Calculated properties

Al5NP3As [#44]
functional: DFT (PBEsol)
bulk elastic modulus: 95 GPa

Ge [#139]
functional: DFT (PBEsol)
bulk elastic modulus: 72 GPa
observed: Ge (diamond, Fd-3m): bulk modulus = 75 GPa (single crystal, adiabatic)

ferrite (Fe)
functional: optB88-vdW
bulk elastic modulus: 193 GPa
observed: bulk modulus = 169.8 GPa (bcc)

BaSrO4 [I422]
functional: MACE-MPA-0 (machine-learned potential)
bulk elastic modulus: 84 GPa

InGaSeTe [#187]
functional: DFT-LDA
bulk elastic modulus: 32 GPa

TiNiZn2 [Fm-3m]
functional: MACE-MPA-0 (machine-learned potential)
bulk elastic modulus: 123 GPa

CdMnS2 [#8]
functional: PET-OMat-S (machine-learned potential)
bulk elastic modulus: 56 GPa

δ-TiH2
functional: PET-MAD-S 1.6 (machine-learned potential)
remark: doubtful: the cell is unstable against strain in DFT
bulk elastic modulus: 116 GPa
observed: TiH2 (I4/mmm): bulk modulus = 142 GPa (powder, synchrotron X-ray diffraction to 90 GPa)

Ni2PtPd [#139]
functional: PET-OMat-S (machine-learned potential)
bulk elastic modulus: 195 GPa

Ba4SbNbS8 [#12]
functional: DFT (PBE)
bulk elastic modulus: 49 GPa

MgLu [Pm-3m], on the lattice of MgY
functional: CHGNet 0.3.0 (machine-learned potential)
bulk elastic modulus: 41 GPa

RbNaTa2O6 [P4/mmm], on the lattice of KNaTa2O6
functional: SevenNet-l3i5+D3(BJ) (machine-learned potential)
bulk elastic modulus: 204 GPa